First-principles data

Crystal	Space group	Case	Method	Computed E_gap [eV]	observed
AlLiSe2	Pmm2	-	r2SCAN meta-GGA	2.84	AlLiSe2 (Pna21): band gap 3.6 eV (powder, optical band gap)
ordered PbS0.75Te0.25	C2/m	+1.5% uniaxial strain parallel to [100]	DFT (PBEsol)	0.26	-
Ag2Se	Cmcm	-	HSE06 hybrid DFT	1.35	Ag2Se (P212121): band gap 0.08 eV (293 K)
HfZrCuAuSn4	Pmm2	-	vdW-DF3-opt2	0.00	-